Simulation summary

At the DD-RSH-CAM level, PrLiS$_2$ [R$\bar{3}$m] (remark: 4f levels left out) shows a calculated band gap of 3.08 eV.
At the HSE06 hybrid DFT level, MgBiO$_3$ [R3] shows a calculated least direct gap of 2.63 eV.
According to HSE06 hybrid DFT, MoLaN$_3$ [C2/c] has a formation energy of -0.93 eV per atom.
In experiments on NaAlMo2O8 (C2/c), the volume is 14.07 Å³/atom (diffraction). According to the RPA on the volume (on PBEsol's orbitals), NaAlMo$_2$O$_8$ (sodium aluminum molybdate) [C2/c] has a volume by the RPA of 14.21 Å³ per atom.